DFT results

PBE predicts that corundum vanadium sesquioxide (under +4.5% shear between [11-20] and [1-100]) has a net magnetic moment of 0.4 μB/atom.
PBE gives Hf2ZrTiO8 (Pmm2) (uniaxial ε_[100] = +3%, ε_⊥ = 0) a mean distance to the nearest neighbour of 2.044 Å, a shortest distance from Hf to its first shell of neighbours of 2.056 Å and a longest distance from Hf to its first shell of neighbours of 2.184 Å.
r2SCAN gives AuCu3Sn4 (C2) (-0.5% biaxial strain in the (001) plane) a volume of 20 Å³/atom.
PBEsol gives ScGaAl2N4 (P2/m) a static dielectric constant of 35.
MACE-MPA-0 (machine-learned potential) gives Ba2GaTaO6 (P4/mmm) (+1.2% biaxial strain in the (100) plane) (remark: without LO-TO splitting) a highest zone-center phonon frequency of 660 cm-1.
PBE predicts that TaNbCN (P4/mmm) has a density of states within about 0.2 eV of the Fermi level of 0.401 states/eV per atom, a mean Fermi velocity of 8.511 10⁵ m/s, a shear modulus (Hill average) of 183.5 GPa, a Young's modulus (Hill average) of 462.1 GPa, an elastic constant C11 of 548.1 GPa and an elastic constant C12 of 273.4 GPa.
LDA predicts that Sn2AsI (R-3m) (at 1.5 GPa) has a volume of 28 Å³/atom.
When LaAgOS (P4/nmm) is measured, the volume is 18.74 Å³/atom (diffraction). PET-OMAD-S (machine-learned potential) gives LaAgOS (P3m1) a volume of 21 Å³/atom.
SevenNet-l3i5+D3(BJ) (machine-learned potential) gives LaAgOTe (P3m1) a volume of 25 Å³/atom.
LDA predicts that a freestanding sheet of Mo2SSe3 (isotropic in-plane strain of -1.6%) has a hole mass (harmonic mean over directions) of 0.735 m_e, an energy relative to the unstrained cell of 7.635 meV/atom and a mean in-plane stress, positive in tension of -2.637 N/m.
revPBE predicts that fluorite-type nickel disilicide (uniaxial ε_[001] = -3%, ε_⊥ = 0) has a lowest optical phonon at the zone centre (negative if imaginary) of 305.8 cm⁻¹.
r2SCAN gives hafnium titanate (HfTiO4) (P-4m2) (under 6 GPa) a change in volume of -2.943 %.
PBEsol gives Na2TaNbO6 (P4/mmm) (-1.5% [100] uniaxial strain) a lattice constant c of 7.909 Å, a density of 5.681 g/cm³, a mean distance to the nearest neighbour of 2.119 Å, a shortest distance from Nb to its first shell of neighbours of 1.943 Å, a longest distance from Nb to its first shell of neighbours of 1.977 Å and a mean transverse strain of 0.213 %.
In experiments on NaFeF3 (Pnma), the ordered moment is 4.242 μB (for Fe, powder neutron diffraction). PBE gives NaFeF3 (Cmcm) (spins ferromagnetic) a largest spin moment on one atom of 3.410 μB.
PBE gives K3TeF (Pm-3m) ((001) biaxial strain, ε = -2.4%) a hole mass (harmonic mean over directions) of 0.645 m_e.
r2SCAN gives L12-ordered Fe3Au a bulk modulus of 156 GPa.
HSE06 predicts that HgCdSe2 (P3m1) (under 2 GPa) has a calculated band gap of 0.3 eV.
PBE predicts that CsY2CAs (P4mm) ((001) biaxial strain, ε = -0.5%) has a calculated band gap of 0.4 eV.
LDA gives AlB7N8 (Pmm2) (under 2 GPa) a mean electron effective mass of 0.52 m_e.
PBE+D3(BJ) predicts that AlBN2 (P-6m2) (under 3 GPa) has a volume of 11 Å³/atom.
MACE-MPA-0 (machine-learned potential) predicts that Al2NP (Ima2) has a bulk modulus of 112 GPa.
LDA gives InGa3O6 (Cm) a volume of 11 Å³/atom.
rSCAN gives Zr6TiTe2 (P-62m) a density of states within about 0.2 eV of the Fermi level of 0.775 states/eV per atom.
PBE predicts that Cs2TaNbS6 (Fm-3m) has a volume of 24 Å³/atom.